Computed values

With r2SCAN, we obtain for AgMo2O6 (Pmmn) an E_form of -1.76 eV atom⁻¹.

Calculations on CoTa2O6 (cobalt tantalate) (Pbcn) with a learned potential, on a structure that the potential relaxed and DFT didn't yield a volume after relaxation with a machine-learning interatomic potential instead of DFT of 12.03 Å^3/atom, a MLIP formation energy (MLIP-relaxed structure, no DFT relaxation) of -2.686 eV atom⁻¹ and a ΔE_MLIP vs. competing phases (MLIP-relaxed, not DFT-relaxed) of 51 meV/atom. As measured, CoTa2O6 (P42/mnm) has a volume of 11.43 Å³/atom (diffraction).

With r2SCAN linear response, Monte Carlo, we obtain for LiRuO3 (R32) a linear-response Néel temperature TN of 666 K.

Calculations on Cu5AlS4 (P-42m) with r2SCAN yield an E_form of -0.41 eV atom⁻¹.

Calculations on K2SO4 (Cmc21) with PBE yield a cell volume per atom of 17.9 Å^3/atom. Experiment gives K2SO4 (Pnma) a volume of 15.17 Å³/atom (15 K, diffraction).

With r2SCAN, we obtain for Mg2NF (I41/amd) a magnetization M of 0.00 μB/atom.

With r2SCAN, we obtain for CsFe2(PO4)2 (Pmc21) a cell volume per atom of 18.8 Å^3/atom.

Calculations on AgAuHgP2 (Cmcm) with r2SCAN with spin-orbit coupling yield a VB-edge spin splitting Δv from r2SCAN of 0.000 meV, a Rashba parameter at the VBM (r2SCAN) of 0.00 eV Å, a CB-edge spin splitting Δc from r2SCAN of 0.000 meV, a Rashba parameter at the conduction band minimum (r2SCAN) of 0.00 eV Å and a valley splitting Δv of the valence band edge at the r²SCAN level of 0.000 meV.

Calculations on IF3 (iodine trifluoride) (Pnma) (compare: mixture) with BEEF-vdW yield an energy of formation ΔEf at the BEEF-vdW level of -1.411 eV atom⁻¹, a BEEF-vdW ensemble spread in E_form of 0.146 eV atom⁻¹, a spread in the energy relative to the mixture of competing phases of 43 meV/atom and a fraction of the ensemble in which it is lower in energy than the mixture of competing phases of 2 %.

With r2SCAN+rVV10, we obtain for GdWO3N (Cc) a crystal density of 8.74 g/cc, a ΔE vs. competing phases of 45 meV/atom and an atomisation energy per atom of 6.90 eV atom⁻¹.

With PBE, we obtain for L12 CoNi3 (Pm-3m) a max. atomic moment of 1.77 μB, a μ0M of 1.00 T, an absolute value of the spin polarization at EF of 81 % and an energy of the lowest non-ferromagnetic order relative to the ferromagnetic state of 52 meV per magnetic atom. In experiments on CoNi3 (alloy, Fm-3m), the ordered moment is 1.9 μB (for Co, neutron diffuse scattering). In experiments on CoNi3 (Fm-3m), the saturation moment per atom is 0.9 μB (extrapolated to 0 K and infinite field, magnetic induction).

With r2SCAN+U, we obtain for CoMoCl6 (C2) a calculated minimum direct band gap of 1.21 eV.

Calculations on LiFe2F7 (I212121) with r2SCAN+U yield a magnetization M of 0.00 μB/atom.

With r2SCAN, we obtain for Mn4Co8InGe3 (Pm-3m) a calculated electronic band gap of 0.00 eV.

With HSE06, we obtain for FeSbO4 (iron antimonate) (I41md) a calculated electronic band gap of 2.86 eV.

With HSEsol, we obtain for CsAg3S2 (P63/mmc) a calculated electronic band gap of 2.60 eV.

With r2SCAN, we obtain for Sr2ZnF6 (Cmce) an E_form of -3.65 eV atom⁻¹.

With PET-OMat, we obtain for CeVB4 (Cmmm) (temperature: 1200) a difference between the highest and lowest coefficients of linear thermal expansion along the lattice axes over 300–1200 K, from molecular dynamics with a universal machine-learning interatomic potential of 0.4 10⁻⁶/K.

Calculations on CsCuCl3 (cesium copper trichloride) (C2/c) with r2SCANh yield an energy gap at the r²SCANh level of 2.10 eV and an Eg,dir − Eg (r2SCANh) of 0.02 eV. In the lab, CsCuCl3 (perovskite) shows an optical gap of 2.2 eV (film, direct, UV-Vis Tauc plot).

Calculations on Mn2InAsTe (I4mm) with HSE06 yield a calculated minimum direct band gap of 1.33 eV.

Calculations on LuSb3F12 (Cm) with r2SCAN+D3 yield a cell volume per atom of 14.5 Å^3/atom.

Calculations on rock-salt scandium bismuthide with r2SCAN yield an E_form of -0.84 eV atom⁻¹.

Calculations on Li2MgSiSe4 (I-4) with r2SCAN with spin-orbit coupling yield a VB-edge spin splitting Δv from r2SCAN of 3 meV, a Rashba parameter at the VBM (r2SCAN) of 0.11 eV Å, a r2SCAN share of the spin texture along one axis near the VBM of 76 %, a CB-edge spin splitting Δc from r2SCAN of 1 meV and a Rashba parameter at the conduction band minimum (r2SCAN) of 0.06 eV Å.

Calculations on Li2HgO2 (I4/mmm) with r2SCAN yield a cell volume per atom of 14.0 Å^3/atom.